First-principles data

magnesium plumbide (#225), [001] axis strained uniaxially by -3% | PET-OMat-S (machine-learned potential) | strain-induced change in total energy 3.401 meV per atom | stress along the uniaxial loading direction (positive for tension) -1.289 GPa
niobium disulfide, 2D form | GGA-PBE | E_vac − EF 5.3 eV
rock-salt LiCl (Fm-3m) | PET-OMAD-S (machine-learned potential) (remark: without LO-TO splitting) | ω_max(Γ) 198 cm-1; vs expt.: LiCl (Fm-3m): highest zone-centre phonon = 201 cm⁻¹ (film, far-infrared transmission)
GaAl2BN4 (#6) | GGA-PBEsol | unit-cell parameter a 4.858 Å | b-axis length 2.998 Å | c 5.212 Å | calculated density 4.167 g cm⁻³ | avg. NN distance rNN 1.737 Å | β (conventional cell) 90.19 °
Si7C (#12), (001) in-plane biaxial strain of +2.25%, no out-of-plane cell relaxation | r²SCAN | avg. NN distance rNN 2.170 Å | minimum first-shell coordination distance d_min of C 1.978 Å | largest C–ligand distance in the first coordination shell 2.166 Å
KBiZr2O6 (#123) | GGA-PBE | V/N 14 Å^3/atom
HfTi2Se6, sheet, +2.4% uniaxial strain in its plane, at right angles to a shortest lattice vector, other dimensions held | PET-OMat-S (machine-learned potential) | strain-induced change in total energy 4.027 meV per atom | in-plane uniaxial stress (+ tensile, − compressive) 1.376 N/m
Mg2ZnO3 (#156), biaxial ε∥ = -2.4%, (0001) plane | HSE06@PBE | theoretical Eg 3.8 eV
lead titanate (#160), at the lattice parameters of BaTiO3 | GGA-PBE | theoretical Eg 2.6 eV
Ga2Se2Te (#160) | PET-OMAD-S (machine-learned potential) (remark: doubtful: it includes the strain energy of another functional's geometry) | ΔEf -0.3 eV atom⁻¹
YIn2N3 (#164) | r²SCAN+rVV10 | ΔEf -0.7 eV atom⁻¹
Sn2Si3Ge5 (#119), biaxial ε∥ = -1.2%, (001) plane | HSE | theoretical direct band gap 0.784 eV
BaPbHf2O6 (#123), at p = 2.5 GPa | HSE06@PBE | theoretical Eg 4.9 eV
Pb2Hg2S3Se (#156), at the lattice parameters of Pb2Cd2S3Se | HSE06@PBE (remark: doubtful: the step to a band edge, which was taken from another method's bands, may not hold here) | theoretical Eg 1.1 eV
β-Zr (Im-3m) | GGA-PBE | electronic density of states near the Fermi level (within about 0.2 eV) 1.753 states/eV per atom | average Fermi velocity 3.870 10⁵ m/s
Mg2PdZn (#123), [001] axis strained uniaxially by -0.5% | revPBE (remark: doubtful) | average Fermi velocity 9.905 10⁵ m/s
Ca4V2O9 (P63/m) | r²SCAN | magnetic moment 0.0 μB per atom
WS3 (Pm-3m) | LDA | V/N 24 Å^3/atom
Hf2ZrO6 (#71) | r²SCAN (remark: doubtful: it includes the strain energy of another functional's geometry) | ΔEf -3.7 eV atom⁻¹
CdAuAlSe4 (#160) | GGA-PBE | ΔEf -0.3 eV atom⁻¹
Sr2TiSnO6 (#123), [100] axis strained uniaxially by -0.5% | rigid-ion Morse (force field) | V/N 13 Å^3/atom
Cu3Au-type TiZn3 | LAK | electronic density of states near the Fermi level (within about 0.2 eV) 0.743 states/eV per atom | average Fermi velocity 3.866 10⁵ m/s
Pb2LaIrO6 (#148) | GGA-PBEsol (remark: doubtful: it includes the strain energy of another functional's geometry) | ΔEf -1.6 eV atom⁻¹
HfTaCSi (#160) | GGA-PBEsol | ΔEf -0.6 eV atom⁻¹